When ZrFe5 [P6_3mc] is calculated with r2SCAN, the volume is 13.6 Å³/atom.

We ran r2SCAN on Ta2TcRu [Fm-3m] and found that its volume is 15.8 Å³/atom.

When strontium hexafluorozirconate (SrZrF6) [Fm-3m] is calculated with PBE0, the volume is 21.8 Å³/atom.

When europium dihydride (EuH2) [Pnma] is calculated with PBE, the volume is 13.3 Å³/atom. Experimentally, it has a volume of 14.20 Å³/atom (diffraction).

We ran r2SCAN on Fe3Ge2Sb [P6/mmm] and found that its volume is 15.8 Å³/atom.

We ran HSE06 on CsIF4 [I4/mcm] and found that its volume is 24.9 Å³/atom.

We ran r²SCAN+U on Mg2VO3 [C2/m] and found that its volume is 9.6 Å³/atom.

We ran PBE on Mg4O(AsO4)2 [P-4m2] and found that its volume is 19.1 Å³/atom.

We ran r2SCAN on Ba2TaMoO6 [Cmmm] and found that its volume is 13.7 Å³/atom.

We ran PBE on Au4P2S6 [P-1] and found that its volume is 28.5 Å³/atom.

We ran r2SCAN on Cr2TiS4 [Cm] and found that its volume is 17.0 Å³/atom.

We ran r²SCAN+U on Cs2NiFeO4 [P222_1] and found that its volume is 18.1 Å³/atom.

We ran r2SCAN on Np2Tc3Si4 [P2_1/c] and found that its volume is 16.8 Å³/atom.

We ran r2SCAN on RaCaSn [Pnma] and found that its volume is 40.0 Å³/atom.

When dilithium tetraborate (Li2B4O7) [C2] is calculated with r2SCAN, the volume is 9.6 Å³/atom. As measured, Li2B4O7 (I41cd) has a volume of 8.89 Å³/atom (diffraction).

We ran r²SCAN+rVV10 on Th2SeS2 [Pnma] (no spin) and found that its volume is 24.2 Å³/atom.